{"compound": "AlN5Sc4", "space_group": "I4/m", "method": "PET-OMAD-S (machine-learned potential)", "remark": "without LO-TO splitting", "highest optical phonon frequency at Γ [cm-1]": 603}
{"compound": "Cd2Mg2S3Se", "space_group": "Cm", "method": "PBEsol", "cell volume per atom [Å3/atom]": 24.5}
{"compound": "Ge2HfTi", "space_group": "Amm2", "method": "PET-MAD-S 1.6 (machine-learned potential)", "lowest zone-center optical phonon frequency (negative if imaginary) [cm-1]": 54.94}
{"compound": "As2In7P5", "space_group": "Cm", "system": "neutral arsenic on the indium site (AsIn) (site 4 of 4), 28-atom supercell", "method": "PBEsol", "average displacement of first-nearest-neighbor atoms away from the defect site [angstrom]": -0.024, "max. displacement of host atoms [angstrom]": 0.043}
{"compound": "wurtzite AsIn(11-20) slab", "system": "d_slab = 10.7 Å", "experimental value": "AsIn (wurtzite, P63mc): band gap 0.48 eV (nanostructure, 10 K, polarized photocurrent spectroscopy)", "method": "PBEsol+D3(BJ)", "calculated E_gap [eV]": 0.78}
{"compound": "Hg2Mg3O6Zn", "space_group": "C2", "method": "MACE-MPA-0 (machine-learned potential)", "incompressibility [GPa]": 96}
{"compound": "CrFeCoZn", "space_group": "F-43m", "system": "(110) surface, 8.2 Å film", "method": "PBEsol", "remark": "doubtful", "net spin moment [μB per atom]": 0.99}
{"compound": "Hf3O14Y4Zr", "space_group": "R-3m", "method": "SevenNet-l3i5 (machine-learned potential)", "incompressibility [GPa]": 169}
{"compound": "AlB2N4Sc", "space_group": "P3m1", "method": "PBEsol", "electron effective mass [m0]": 1.12}
{"compound": "C40 VSi2", "space_group": "P6422", "system": "(0001) surface, 10.6 Å film", "method": "r2SCAN", "net spin moment [μB per atom]": 0.26}
{"compound": "zinc-blende GeSi", "space_group": "F-43m", "method": "HSE06@PBE", "calculated lowest direct bandgap [eV]": 2.047}
{"compound": "anti-NiAs-type NNb(11-20) slab", "system": "d_slab = 7.5 Å", "method": "vdW-DF-cx", "near-Fermi-level density of states (DOS, window half-width ≈ 0.2 eV) [states/eV per atom]": 0.544}
{"compound": "matlockite-type BaClF", "system": "neutral fluorine vacancy (VF), 24-atom supercell", "method": "r2SCAN", "total spin moment m_s of the cell [Bohr magnetons]": 1, "largest atomic spin magnetic moment [Bohr magnetons]": 0.032}
{"compound": "3C-SiC", "space_group": "F-43m", "system": "(110) surface, 10.8 Å film, hydrogen-capped", "experimental value": "bulk SiC (3C, F-43m): smallest direct gap 6.0 eV (298 K)", "method": "HSE06@PBE", "calculated lowest direct bandgap [eV]": 2.855}
{"compound": "Al4PAsSb2", "space_group": "R3m", "system": "Ge substituting for P, 1 in 4", "method": "PBE", "length of lattice vector a [angstrom]": 4.183, "cell length c [angstrom]": 41.55, "average bond length at the dopant site (4 nearest neighbors) [angstrom]": 2.486, "change in average atomic volume [%]": 0.673}
{"compound": "L10 FeNi(110) slab", "system": "d_slab = 5.2 Å", "method": "SevenNet-l3i5 (machine-learned potential)", "E_surf [J m⁻²]": 2.32}